MgZnPbVO<sub>6</sub> (R3, rhombohedral)
functional: DFT-LDA
remark: doubtful: it includes the strain energy of another functional's geometry
formation energy: -2.11 eV per atom

BaRhF<sub>6</sub> (R-3m, rhombohedral)
functional: DFT (PBEsol)
formation energy: -2.51 eV per atom

Na4SrCSe (P-6m2)
functional: DFT-LDA
remark: doubtful: it includes the strain energy of another functional's geometry
formation energy: 0.08 eV per atom

C<sub>8</sub>H<sub>6</sub>Cl<sub>4</sub> (P-1, triclinic)
functional: r2SCAN+D4
formation energy: -0.19 eV per atom

Ga6NP4As (P3m1)
functional: PET-MAD-S 1.6 (machine-learned potential)
formation energy: -0.38 eV per atom

Ba<sub>3</sub>FeTa<sub>2</sub>O<sub>9</sub> (P-3m1, trigonal)
functional: DFT (PBEsol)
formation energy: -2.85 eV per atom

RbUF<sub>6</sub> (R-3, rhombohedral)
functional: r2SCAN meta-GGA
formation energy: -3.72 eV per atom
experiment: RbUF6 (C2/m): formation enthalpy -2720 kJ/mol (298.15 K, solution calorimetry)

CuHgInTe<sub>3</sub> (Cm, monoclinic)
functional: r2SCAN+SOC
remark: doubtful: it includes the strain energy of another functional's geometry
formation energy: -0.31 eV per atom

PtPd<sub>2</sub>Cu<sub>6</sub> (C2/m, monoclinic)
functional: r2SCAN meta-GGA
formation energy: -0.12 eV per atom

Au<sub>3</sub>Cu (Imm2, orthorhombic)
functional: DFT (PBEsol)
formation energy: 0.00 eV per atom
experiment: Au3Cu (phase not stated): formation enthalpy -16.1 kJ/mol (298 K)

Hf<sub>6</sub>AlGaN (F-43m, cubic)
functional: r2SCAN meta-GGA
formation energy: -0.61 eV per atom

BaGe<sub>5</sub> (P6/mmm, hexagonal)
functional: r2SCAN+rVV10
remark: doubtful: it includes the strain energy of another functional's geometry
formation energy: -0.15 eV per atom